First-principles data

We ran PET-MAD-S 1.6 (machine-learned potential) on AgIPbSe (R3m) and found that its formation energy is -0.53 eV/atom.
We ran optB88-vdW on C6Ta5Ti (P-3m1) and found that its average DOS within approximately ±0.4 eV of the Fermi level is 0.314 states/eV per atom.
When As3Be4Na (P4/mmm) is calculated with evGW@r2SCAN, the calculated energy band gap is 0.98 eV.
When MgPb3Sn2Te6 (C2/m) is calculated with r2SCAN+rVV10, the formation energy is -0.49 eV/atom.
When BaK2O7Ta2 (I4/mmm) (at 4 GPa) is calculated with HSE06, the min. optical phonon freq. at Γ (imag. as negative) is 73.78 cm⁻¹.
We ran PBEsol on ordered Cd0.5Hg0.5Be2S3 (P3m1) and found that its bulk modulus B is 78 GPa.
We ran AM05 on HfTi2Fe (Immm) (remark: doubtful: it includes the strain energy of another functional's geometry) and found that its formation energy is -0.19 eV/atom.
We ran PET-OMat-S (machine-learned potential) on MgCuNi2C (P4/mmm) and found that its bulk modulus B is 161 GPa.
When Sn2Y3Zr (P-4m2) is calculated with HSE06, the calculated energy band gap is 0.00 eV.
When strontium nitride fluoride (R-3m) is calculated with PBEsol, the formation energy is -1.94 eV/atom.
When ordered Cd0.25Zn0.75S (R3m) (at 3 GPa) is calculated with PBEsol, the min. optical phonon freq. at Γ (imag. as negative) is 37.33 cm⁻¹, the ε_∞ (isotropic average) is 6.162, the orientationally averaged refractive index in the long-wavelength limit is 2.482 and the birefringence n_∥ − n_⊥ relative to the optic axis is 0.049.
When CuInNiZr (F-43m) is calculated with HSE06, the min. optical phonon freq. at Γ (imag. as negative) is 124.0 cm⁻¹.
We ran PBEsol on Au2CaSnSe2Te2 (C2) and found that its min. optical phonon freq. at Γ (imag. as negative) is 27.10 cm⁻¹.
We ran PBEsol on SnCd4S2Te3 (R3m) and found that its calculated energy band gap is 0.29 eV.
When L21 Co2GeMn (at 7.5 GPa) is calculated with MS2, the average DOS within approximately ±0.2 eV of the Fermi level is 0.328 states/eV per atom, the ⟨v_F⟩ is 4.857 10⁵ m/s, the spin polarization ratio near the Fermi energy is 99.91 % and the largest atomic spin magnetic moment is 3.056 Bohr magnetons. As measured, Co2GeMn (Fm-3m) at ambient pressure has an ordered moment of 3.25 μB (for Mn, XMCD).
We ran r2SCAN on Ca2P (Pnnm) and found that its volume is 32.1 Å³/atom.